We ran GGA-PBEsol on Ga5Sb2AsSe3 (Pmm2) and found that its average volume per atom is 26 Å³/atom.
When AlB2-type CrB2 (P6/mmm, No. 191) (biaxial ε∥ = +1.5%, (0001) plane) is calculated with GGA-PBEsol (remark: doubtful), the lattice parameter c is 2.853 angstrom. Measurements on unstrained CrB2 (P6/mmm) find a = 2.972, c = 3.069 Å (polycrystal, X-ray diffraction).